Mg6LaCu2 (space group P4/mmm, No. 123)
functional: DFT-r2SCAN
a: 4.316 Å
lattice parameter c: 10.51 Å

Y3Rh2Sn (space group P4/mmm, No. 123)
functional: DFT-r2SCAN
a: 3.424 Å
lattice parameter c: 11.36 Å
D_calc: 7.373 g/cc
nearest-neighbor distance averaged over all atoms: 3.011 Å
minimum nearest-neighbour distance: 2.943 Å

PdAu2Zn5 (space group C2/m), Pt substituting for Pd, 1 in 4
functional: DFT-r2SCAN
a: 5.874 Å
lattice parameter b: 5.865 Å
lattice parameter c: 7.484 Å
average bond length at the dopant site (14 nearest neighbors): 2.846 Å
change in cell volume per atom: 0.066 %

HgO (space group C2)
functional: r²SCAN+D3(BJ)
a: 6.207 Å
lattice parameter b: 3.585 Å
lattice parameter c: 8.745 Å
D_calc: 11.09 g/cc
nearest-neighbor distance averaged over all atoms: 2.063 Å
average distance between Hg and its 2 nearest neighbours: 2.063 Å
experiment: HgO (montroydite, orthorhombic, Pnma): density = 11.1 g/cm³ (277 K)

Pd3Au2In2 (space group R-3m, No. 166), Hg incorporated on the Au sublattice (Hg_Au), 1 in 8
functional: DFT-r2SCAN
a: 4.570 Å
lattice parameter c: 20.58 Å
average bond length at the dopant site (11 nearest neighbors): 3.009 Å
change in cell volume per atom: 1.460 %

In4Ga2PAs5 (space group Pmm2, No. 25), Sb incorporated on the As sublattice (Sb_As) (site 3 of 5), 1 in 10
functional: DFT-r2SCAN
a: 4.204 Å
lattice parameter b: 4.212 Å
lattice parameter c: 17.98 Å
average bond length at the dopant site (4 nearest neighbors): 2.757 Å
change in cell volume per atom: 1.905 %

Ti4Pt3NiGe4 (space group R3m, No. 160), Co incorporated on the Ni sublattice (Co_Ni), 1 in 4
functional: DFT-r2SCAN
a: 4.147 Å
lattice parameter c: 40.79 Å
average bond length at the dopant site (8 nearest neighbors): 2.455 Å
change in cell volume per atom: -0.052 %

ZrTiN (space group Pmn2_1, No. 31)
functional: DFT-r2SCAN
a: 3.170 Å
lattice parameter b: 5.198 Å
lattice parameter c: 5.185 Å
D_calc: 5.950 g/cc
nearest-neighbor distance averaged over all atoms: 2.146 Å
minimum nearest-neighbour distance: 2.092 Å

NbAu2 (space group P6/mmm, No. 191)
functional: DFT-r2SCAN
a: 4.660 Å
lattice parameter c: 2.745 Å
experiment: a = 4.63, c = 2.73 Å (diffraction)

Ga6Al2As7Sb (space group Pmm2, No. 25), Se incorporated on the As sublattice (Se_As) (site 3 of 4), 1 in 14
functional: DFT-r2SCAN
a: 8.110 Å
lattice parameter b: 8.185 Å
lattice parameter c: 5.743 Å
average bond length at the dopant site (4 nearest neighbors): 2.577 Å
change in cell volume per atom: 1.391 %

SbP5 (space group Cm, No. 8), Te incorporated on the P sublattice (Te_P) (site 2 of 5), 1 in 30
functional: r²SCAN+D3(BJ)
a: 12.76 Å
lattice parameter b: 3.574 Å
lattice parameter c: 5.640 Å
average bond length at the dopant site (3 nearest neighbors): 2.709 Å
change in cell volume per atom: -0.651 %

CdZn5S5Te (space group P3m1, No. 156)
functional: DFT-r2SCAN
a: 3.948 Å
lattice parameter c: 19.48 Å

Ta2CoSi2 (space group C2/m, No. 12), Mn incorporated on the Co sublattice (Mn_Co), 1 in 6
functional: DFT-r2SCAN
a: 9.583 Å
lattice parameter b: 3.685 Å
lattice parameter c: 9.018 Å
average bond length at the dopant site (4 nearest neighbors): 2.245 Å
change in cell volume per atom: 0.390 %

PdAuIn2 (space group P4/mmm, No. 123), Pt incorporated on the Pd sublattice (Pt_Pd), 1 in 8
functional: DFT-r2SCAN
a: 3.355 Å
lattice parameter c: 6.648 Å
average bond length at the dopant site (8 nearest neighbors): 2.841 Å
change in cell volume per atom: 0.111 %

Bi2Sb4Se4Te5 (space group P1, No. 1)
functional: r²SCAN+D3(BJ)
a: 4.211 Å
lattice parameter b: 10.39 Å
lattice parameter c: 11.13 Å

BaPd2P (space group I4_1/amd, No. 141), Au incorporated on the Pd sublattice (Au_Pd), 1 in 16
functional: DFT-r2SCAN
a: 5.179 Å
lattice parameter c: 15.51 Å
average bond length at the dopant site (4 nearest neighbors): 2.496 Å
change in cell volume per atom: 0.608 %